Computed values

r²SCAN predicts that WC-type NbN in P-6m2, no. 187 (+4.5% [11-20]/[1-100] shear strain) (remark: doubtful) has a bulk resistivity at room temperature of 23.2 μΩ-cm. When unstrained NbN (phase not stated) is measured, the resistivity is 60 μΩ cm (293 K).
GGA-PBEsol predicts that SrMgTi₂N₄ in P4mm, no. 99 (remark: without LO-TO splitting) has a highest phonon wavenumber at q = 0 (without LO–TO splitting) of 839 cm^-1.
GGA-PBEsol gives Ba2Ag2AsSb in P-6m2 (remark: without LO-TO splitting) a highest phonon wavenumber at q = 0 (without LO–TO splitting) of 171 cm^-1.
r²SCAN predicts that B₂PAs in I-42d, no. 122 (-4.5% strain applied along the [110] axis) (remark: doubtful) has a static εr of 9.3.
GGA-PBEsol predicts that Ta₂O₅ in Cmmm, no. 65 (+0.8% equibiaxial strain in (010)) has a mean high-frequency relative permittivity of 5.472 and a direction-averaged n(0) of 2.339. Measurements on unstrained Ta2O5 (phase not stated) find an electronic permittivity of 4.84 (refractive index squared) and a refractive index of 2.24 (single crystal, at 514.5 nm).
MS-B86bl gives HfW2N2 in Immm a density of states N(E) averaged over approximately EF ± 0.2 eV of 0.370 states/eV per atom.
LDA gives Cs2PtCl6 in Fm-3m a calculated band gap Eg of 1.74 eV. Experimentally, Cs2PtCl6 (Fm-3m) has an optical gap of 2.16 eV (powder).
HSE06 gives LuZr₃In₂ in P-3m1, no. 164 an enthalpy of formation of -0.29 eV atom⁻¹.
SevenNet-0 (machine-learned potential) predicts that TiCu₂Si in F-43m, no. 216 has an atomic volume of 13.4 Å³ per atom.
r²SCAN gives Pb2Sn2SSe3 in Pmm2 an enthalpy of formation of -0.53 eV atom⁻¹.
TASK gives Li₂RbPSe₃S in Cm, no. 8 an electron effective mass m* of 0.71 mₑ.
rev-vdW-DF2 predicts that D019 Mg3Y in P63/mmc has a density of states N(E) averaged over approximately EF ± 0.2 eV of 0.742 states/eV per atom.
GGA-PBEsol predicts that La₂Pd₄PtAu₃Ag₂ in Pm, no. 6 has an enthalpy of formation of -0.60 eV atom⁻¹.
PET-OMat-S+D3(BJ) (machine-learned potential) gives CsNaHgSe2 in I-4m2 (remark: without LO-TO splitting) a highest phonon wavenumber at q = 0 (without LO–TO splitting) of 225 cm^-1.
LDA predicts that LaYInCd in F-43m, no. 216 has a density of states N(E) averaged over approximately EF ± 0.2 eV of 0.988 states/eV per atom and an average Fermi velocity of 2.390 10⁵ m/s.
PET-MAD-S 1.6 (machine-learned potential) gives VNO in P21/c an atomic volume of 9.0 Å³ per atom.
r²SCAN gives Ba₂Sc₂Ag₂SeS₅ in Cm, no. 8 an enthalpy of formation of -1.76 eV atom⁻¹.
GGA-PBEsol gives BaSr₂TiSn₂O₉ in P3m1, no. 156 an enthalpy of formation of -2.61 eV atom⁻¹.
r2SCAN+D3(BJ)-ATM gives LuTaO₄ in C2/m, no. 12 (remark: doubtful) a hole eff. mass (directional harmonic avg.) of 5.666 mₑ.
r²SCAN predicts that Nb₁₁Os in Immm, no. 71 (6 GPa) has an atomic volume of 17.0 Å³ per atom.
r²SCAN gives CdZnTe₂ in Pmn2₁, no. 31 a minimum optical phonon frequency ω_min at the Γ point (imaginary modes negative) of 29.32 cm^-1, a directionally averaged lattice thermal conductivity κL at 300 K of 4.769 W/(m·K) and a directionally averaged lattice thermal conductivity at 300 K without isotope scattering of 4.861 W/(m·K). Experiment gives Cd0.5Zn0.5Te (alloy, F-43m) a thermal conductivity of 2.473 W/(m K) (295 K, photopyroelectric diffusivity and effusivity).
r2SCAN+D3(BJ) predicts that SnS₂ in R-3m, no. 166 (-0.8% equibiaxial strain in (0001)) has an energy difference ΔE with respect to the unstrained lattice of 1.521 meV atom⁻¹ and a mean in-plane normal stress in the tension-positive convention of -1.345 GPa.
PET-OMat-S+D3(BJ) (machine-learned potential) predicts that GaAl₃BP₅ in R3m, no. 160 (+1% equibiaxial strain in (0001)) has an atomic volume of 18.7 Å³ per atom.
rVV10 predicts that kesterite Cu2ZnSnSe4 in I-4 (+2% biaxial strain in the (001) plane) has a calculated band gap Eg of 0.00 eV. When unstrained Cu2ZnSnSe4 (kesterite, I-4) is measured, the band gap is 1.0 eV (approximate value).